Computed values

We ran DFT-r2SCAN on Lu₃InO₆ in R3̄, No. 148 and found that its volume is 13.9 Å³ per atom.

When Fe₂Co₂Pd₃ in R3m, No. 160 (biaxially strained by +2.4% in the (0001) plane) is calculated with DFT-PBEsol, the volume is 13.1 Å³ per atom.

When NaMg₄PAs₂ in P4/mmm, No. 123 is calculated with DFT-r2SCAN, the volume is 23.5 Å³ per atom.

When Pd₄Ag₂AlZn in P4/mmm, No. 123 is calculated with DFT-r2SCAN, the volume is 15.0 Å³ per atom.

We ran rev-vdW-DF2 on MoTe₂ in P6̄m2, No. 187 and found that its volume is 26.3 Å³ per atom. Experimentally, MoTe2 (P63/mmc) has a volume of 24.96 Å³/atom (diffraction).

We ran rVV10 on C5H4N2Se2 in P21/m (at 1.5 GPa) and found that its volume is 11.3 Å³ per atom.

When NaPtO₆I in P312, No. 149 is calculated with DFT-r2SCAN, the volume is 13.0 Å³ per atom.

When hexagonal Gd2O3 in P-3m1 (+0.8% biaxial strain in the (11-20) plane) is calculated with PET-OMat-S (machine-learned potential), the volume is 14.6 Å³ per atom. In experiments on unstrained Gd2O3 (Ia-3), the volume is 15.70 Å³/atom (diffraction).

We ran r2SCAN+D3(BJ) on C₆H₁₂AgN₂O₈ in P1̄, No. 2 (biaxially strained by +1.2% in the (001) plane) and found that its volume is 9.1 Å³ per atom.

We ran DFT-r2SCAN on LaCdPTe in R-3m and found that its volume is 31.1 Å³ per atom.

When Ru2Si3 in P-3m1 is calculated with DFT-PBEsol, the volume is 14.0 Å³ per atom. Experimentally, Ru2Si3 (P-4c2) has a volume of 13.47 Å³/atom (diffraction).

We ran PET-MAD-S 1.6 (machine-learned potential) on Fr₂AsOF₅ in I4mm, No. 107 (under an applied pressure of 1.5 GPa) and found that its volume is 20.0 Å³ per atom.

We ran DFT-r2SCAN on RaCaScNbO₆ in F4̄3m, No. 216 and found that its volume is 13.7 Å³ per atom.

We ran DFT-HSE06 on NaFeBi2O6 in R3 and found that its volume is 13.5 Å³ per atom.

When PdNi₂Si₂ in I4/mmm, No. 139 is calculated with DFT-PBEsol, the volume is 12.8 Å³ per atom.

We ran DFT-r2SCAN on TaRu in P4/nmm, No. 129 and found that its volume is 16.0 Å³ per atom. When TaRu (P4/mmm) is measured, the volume is 15.79 Å³/atom (diffraction).

When Y₃Lu₃Al₂N in Fmm2, No. 42 is calculated with HISS, the volume is 23.7 Å³ per atom.

When 2H delafossite AgAlO₂ is calculated with PET-OMAD-S (machine-learned potential), the volume is 11.0 Å³ per atom. As measured, AgAlO2 (P63/mmc) has a volume of 11.09 Å³/atom (diffraction).

We ran DFT-r2SCAN on Ag₃NbSeTe₃ in Ima2, No. 46 (Cm atomic arrangement with 42% mixed pairs) and found that its volume is 32.2 Å³ per atom.

We ran DFT-PBEsol on Tl3Na6SbAs2O12 in I222 and found that its volume is 15.9 Å³ per atom.

We ran PET-MAD-S 1.6 (machine-learned potential) on SrCaMg2Ag4 in Pmm2 and found that its volume is 24.6 Å³ per atom.

We ran DFT-HSE06 on ScPt2Zn2 in P4/mmm and found that its volume is 17.0 Å³ per atom.

When TaGe in P63/mmc is calculated with TPSS, the volume is 21.5 Å³ per atom.

We ran PET-OMat-S (machine-learned potential) on MoNi4Cu in I422 and found that its volume is 12.7 Å³ per atom.

We ran MACE-MPA-0 (machine-learned potential) on AgScInAl in Pmmm, No. 47 (+0.75% [010] uniaxial strain) and found that its volume is 19.7 Å³ per atom.

We ran rev-vdW-DF2 on In4AlN4Sb in R3m and found that its volume is 17.5 Å³ per atom.

We ran PET-OMAD-S (machine-learned potential) on Ge₂Sn₂S₃Se in R3̄m, No. 166 and found that its volume is 21.8 Å³ per atom.

When ScAuIn₅ in P4/mmm, No. 123 is calculated with PET-OMAD-S (machine-learned potential), the volume is 22.8 Å³ per atom.

When double perovskite Ba₂GdSbO₆ is calculated with MACE-MPA-0 (machine-learned potential), the volume is 15.8 Å³ per atom.

We ran MACE-MPA-0 (machine-learned potential) on HfCoSi in Pnma, No. 62 (biaxially strained by -2% in the (010) plane) and found that its volume is 14.2 Å³ per atom.

We ran DFT-r2SCAN on beta-PtO₂ in Pnnm, No. 58 and found that its volume is 10.8 Å³ per atom.

When Y₂Sc₂O in P4/mmm, No. 123 is calculated with DFT-r2SCAN, the volume is 22.0 Å³ per atom.